First-principles data

| formula | space group | theory | volume [Å³ per atom] | lab value |
|---|---|---|---|---|
| lead ruthenium oxide PbRuO3 | I4/mcm | SevenNet-0 (machine-learned potential) | 12.7 | - |
| titanium vanadium oxide TiVO4 | Cmmm | PET-OMat-S (machine-learned potential) | 10.5 | - |
| zinc-blende scandium nitride | F-43m | PET-MAD-S 1.6 (machine-learned potential) | 14.4 | ScN (Fm-3m): volume = 11.46 Å³/atom (diffraction) |
| AlSiGeTaO8 | I-4m2 | SevenNet-0 (machine-learned potential) | 10.3 | - |